Simulation summary

SrCuTeO₅ in C2/c; r²SCAN+U; Sr-site Vzz 11.7 ×10²¹ V/m²; electric field gradient asymmetry η at the strontium nucleus 0.06; Sr quadrupolar coupling constant CQ (absolute value) 86.0 MHz; highest ν_NQR(Sr) 14.3 MHz; Cu-site Vzz -20.5 ×10²¹ V/m²; electric field gradient asymmetry η at the copper nucleus 0.09
C24H16N2 in Cm; r²SCAN+rVV10; mean atomic volume 9.2 Å³ per atom; vs expt.: volume 9.63 Å³/atom (120 K, diffraction)
Zn₃PBr₂Cl in Pm; r²SCAN+rVV10; formation energy per atom -0.84 eV per atom
C₁₀H₁₀Cl₃MnN₂O in P-1; r²SCAN+rVV10; electron effective mass along an axis tilted 13 degrees from [011] 4.2 m_0; electron effective mass along an axis tilted 14 degrees from [01−1] 5.0 m_0